{"compound": "tetragonal Cr2As", "space_group": "P4/nmm", "method": "DFT (PBE)", "electronic DOS in a window of about ±0.4 eV centered on the Fermi energy [states/eV per atom]": 0.894, "maximum atom-resolved spin moment [Bohr magnetons]": 1.232, "observed": "ordered moment 1.2 μB (for Cr, 77 K, Cr II site)"}
{"compound": "monoclinic PtNi3Ge2Si2", "space_group": "Pm", "method": "DFT (PBE)", "formation enthalpy [eV per atom]": -0.4}
{"compound": "tetragonal TaSbO5", "space_group": "I4mm", "method": "r2SCAN meta-GGA", "computed band gap [eV]": 2.2}
{"compound": "cubic ordered Ta0.5Nb0.5W", "space_group": "F-43m", "system": "external pressure of 6 GPa", "method": "r2SCAN meta-GGA", "computed band gap [eV]": 0.0}
{"compound": "orthorhombic BaPbZr2O6", "space_group": "Pmm2", "system": "(001)-plane biaxial strain: -1.5%", "method": "SevenNet-0 (machine-learned potential)", "atomic volume [Å^3/atom]": 15}
{"compound": "monoclinic Ta2NbN3", "space_group": "Cm", "system": "(001)-plane biaxial strain: -2.4%", "method": "DFT-LDA", "atomic volume [Å^3/atom]": 10}
{"compound": "tetragonal Ru2Co5Ni", "space_group": "P4/mmm", "method": "DFT (PBEsol)", "density [g/cm^3]": 10.42, "mean nearest-neighbor separation [Å]": 2.460, "cell parameter a [Å]": 2.534, "lattice parameter c [Å]": 13.79, "average distance from the Ru site to its 12 nearest neighbors [Å]": 2.535}
{"compound": "zinc-blende GaAs", "space_group": "F-43m", "method": "r2SCAN meta-GGA", "remark": "without LO-TO splitting", "highest optical phonon frequency at Γ [cm⁻¹]": 265, "observed": "highest zone-centre phonon 268.2 cm⁻¹ (far-infrared ellipsometry)"}